Calculated properties

GGA-PBEsol run on Ge₃Sn₃N₈ in C2, V_N (q = 0) center (site 3 of 4), periodic cell with 28 atoms finished: average outward relaxation of the first-neighbor shell around the defect = -0.086 Å, largest atomic shift in the host crystal = 0.300 Å
Buckingham (force field) run on TiO₂ (titanium oxide) in P6₂22 finished: V/N = 21 Å^3/atom; vs measured: TiO2 (P42/mnm): volume = 10.41 Å³/atom (diffraction)